Nb2K4S11 (Pca2_1); r²SCAN0; energy of formation -1.1 eV/atom
rock-salt SrSe (Fm-3m); vdW-DF-cx; elastic constant C33 109 GPa; elastic constant C44 21.0 GPa; elastic constant C66 21.0 GPa
UO2 (Fm-3m); revTPSS; lattice constant a 5.383 Å; vs expt.: a = 5.468 Å (powder, X-ray diffraction)
antifluorite Rb2S (Fm-3m); r2SCAN; energy of formation -1.2 eV/atom; vs expt.: formation enthalpy = -361 kJ/mol (298 K)
monoclinic AlNa3F6; HSEsol; theoretical least direct gap 9.35 eV
Ge-I; vdW-DF2 (remark: the same as without the splitting, since it has no polar mode); highest phonon at Γ with LO-TO splitting 239 cm⁻¹; vs expt.: zone-centre LO phonon = 37 meV (300 K)
FeDyO3 (Pnma); r²SCAN+rVV10 (remark: 4f moments left out); spin moment of Fe 3.79 μB
Heusler SnHfRu2 (Fm-3m); PBE; volume 17 Å³/atom